According to WC, Hf₂N₂Se (space group #71) has a formation energy of -1.9 eV per atom. At the PET-OMat-S (machine-learned potential) level, AuSnSb (space group #216) shows a longitudinal speed of sound in a polycrystal of 2.963 km/s, a transverse speed of sound in a polycrystal of 0.962 km/s and an elastic Debye temperature of 109.0 K. According to r²SCAN, V₄GeTe₈ (space group #216) (remark: doubtful) has a volume of 27 Å³ per atom. At the MACE-MPA-0 (machine-learned potential) level, Bi2In2SO5 (space group P1) shows a transverse speed of sound in a polycrystal of 2.006 km/s and an elastic Debye temperature of 261.6 K. According to r²SCAN, NaIn3P2Te2 (space group P-4m2) (-3% biaxial strain in the (001) plane) has a volume of 30 Å³ per atom. At the r²SCAN level, yttrium(III) nitride (space group #194) shows a volume of 17 Å³ per atom. Experimentally, YN (Fm-3m) has a volume of 14.65 Å³/atom (diffraction). According to r²SCAN, PdSnF₆ (space group #148) (+1.5% biaxial strain parallel to (0001)) has a lowest optical phonon at the zone centre (negative if imaginary) of -38.82 cm⁻¹. At the r²SCAN level, Ga4P3As (space group P3m1) (-1% biaxial strain in the (11-20) plane) (remark: without LO-TO splitting) shows a highest zone-center phonon frequency of 390 cm⁻¹. At the HSE06 level, YZn₃P₃ (space group #194) shows a theoretical smallest direct gap of 2.020 eV. According to HISS+SOC, SrPtCu4 (space group P-6m2) has a theoretical band gap of 0.0 eV. According to GGA-PBEsol, Fr₂Na₃BrCl₄ (space group #8) has a bulk modulus of 18 GPa. According to HSE06, La₂RhZnC (space group #123) has a lowest optical phonon at the zone centre (negative if imaginary) of 31.74 cm⁻¹. According to r²SCAN, Tl₂HfCl₂Br₄ (space group #12) has a lattice constant a of 12.45 Å, a lattice constant b of 7.484 Å, a lattice constant c of 7.618 Å, a density of 5.744 g/cm³, a mean distance to the nearest neighbour of 2.708 Å and a β of the conventional cell of 127.2 °. At the GGA-PBEsol level, BaRhO₆I (space group #149) (remark: without LO-TO splitting) shows a highest zone-center phonon frequency of 648 cm⁻¹. According to GGA-PBEsol, C3S (space group #215) has a static dielectric constant of 11. According to HSE06+D3(BJ), BiSbAlS4Br (space group Cm) has a theoretical band gap of 2.2 eV.